CdZnSn2O6 in R3, Sb substituting for Sn (site 1 of 2), 1 in 8
functional: DFT (PBEsol)
lattice constant a: 5.422 angstrom
c: 14.45 angstrom
⟨d⟩ from the doped site to its 6 NNs: 2.039 angstrom
relative change in mean atomic volume: 1.029 %

In4Ga2P3Sb3 in Pmm2, Cd substituting for In (site 2 of 4), 12.5% Cd
functional: DFT (PBEsol)
lattice constant a: 4.189 angstrom
lattice constant b: 4.260 angstrom
c: 18.58 angstrom
⟨d⟩ from the doped site to its 4 NNs: 2.743 angstrom
relative change in mean atomic volume: -0.707 %

rhombohedral Pb2SSe in No. 166
functional: DFT (PBE)
lattice constant a: 4.321 angstrom
c: 21.21 angstrom

monoclinic Ga2Al3As4Sb in No. 8, substitutional Zn impurity at the Ga site (site 1 of 2), substituted fraction x = 1/6
functional: DFT (PBE)
lattice constant a: 7.124 angstrom
lattice constant b: 4.114 angstrom
c: 17.13 angstrom
⟨d⟩ from the doped site to its 4 NNs: 2.488 angstrom
relative change in mean atomic volume: -0.423 %

InAlSb2 in P3m1
functional: DFT (r2SCAN)
lattice constant a: 4.486 angstrom
c: 7.403 angstrom
theoretical density: 4.958 g cm⁻³
average nearest-neighbour interatomic distance: 2.719 angstrom
shortest interatomic contact: 2.681 angstrom

cubic perovskite CsCdF3
functional: DFT (r2SCAN)
lattice constant a: 4.488 angstrom
theoretical density: 5.555 g cm⁻³
average nearest-neighbour interatomic distance: 2.430 angstrom
mean interatomic distance between cadmium and its 6 nearest neighbouring atoms: 2.244 angstrom
experimental value: a = 4.467 Å (cubic perovskite, 300 K, synchrotron powder x-ray diffraction), density 5.639 g/cm³ (perovskite (cubic), 298 K, X-ray)

monoclinic BiSbSe2Te in No. 8
functional: r²SCAN+D3(BJ)
lattice constant a: 7.236 angstrom
lattice constant b: 12.53 angstrom
c: 10.15 angstrom

cubic PtAs2 in No. 205, substitutional Co impurity at the Pt site, substituted fraction x = 1/8
functional: DFT (r2SCAN)
lattice constant a: 5.973 angstrom
⟨d⟩ from the doped site to its 6 NNs: 2.390 angstrom
relative change in mean atomic volume: -1.740 %

rhombohedral GeSb2STe3 in No. 160, substitutional P impurity at the S site, substituted fraction x = 1/4
functional: rev-vdW-DF2
lattice constant a: 4.149 angstrom
c: 40.17 angstrom
⟨d⟩ from the doped site to its 6 NNs: 2.840 angstrom
relative change in mean atomic volume: -1.147 %

monoclinic Bi5SbSeTe8 in No. 8
functional: PBE+D3(BJ)
lattice constant a: 20.17 angstrom
lattice constant b: 4.330 angstrom
c: 14.14 angstrom
theoretical density: 7.723 g cm⁻³
average nearest-neighbour interatomic distance: 3.060 angstrom
lattice angle β of the conventional cell: 127.9 °

BaSrTi2O6 in Cm, Fe substituting for Ti (site 1 of 2), 1 in 6
functional: DFT (PBEsol)
lattice constant a: 5.530 angstrom
lattice constant b: 5.529 angstrom
c: 7.832 angstrom
⟨d⟩ from the doped site to its 6 NNs: 1.904 angstrom
relative change in mean atomic volume: -2.240 %

monoclinic PbSb2O3S3 in No. 8
functional: DFT (r2SCAN)
lattice constant a: 5.887 angstrom
lattice constant b: 9.908 angstrom
c: 5.886 angstrom
theoretical density: 5.757 g cm⁻³
average nearest-neighbour interatomic distance: 2.211 angstrom
mean interatomic distance between antimony and its 3 nearest neighbouring atoms: 2.042 angstrom

TiSnS3Te in P3m1, Sb substituting for Te, 1 in 4
functional: PBE+D3(BJ)
lattice constant a: 3.589 angstrom
c: 11.97 angstrom
⟨d⟩ from the doped site to its 3 NNs: 2.891 angstrom
relative change in mean atomic volume: -0.482 %

SrSnO3 in Imma, In substituting for Sn, 1 in 6
functional: DFT (PBEsol)
lattice constant a: 5.735 angstrom
lattice constant b: 8.103 angstrom
c: 5.801 angstrom
⟨d⟩ from the doped site to its 6 NNs: 2.134 angstrom
relative change in mean atomic volume: 1.389 %

ScCuSi in P31m, Hf substituting for Sc, 1 in 9
functional: DFT (PBEsol)
lattice constant a: 6.323 angstrom
c: 3.908 angstrom
⟨d⟩ from the doped site to its 15 NNs: 2.966 angstrom
relative change in mean atomic volume: -0.274 %

orthorhombic GaAl5As6 in No. 25, substitutional Si impurity at the As site (site 2 of 4), substituted fraction x = 1/12
functional: DFT (PBEsol)
lattice constant a: 4.003 angstrom
lattice constant b: 12.02 angstrom
c: 5.732 angstrom
⟨d⟩ from the doped site to its 4 NNs: 2.428 angstrom
relative change in mean atomic volume: 0.057 %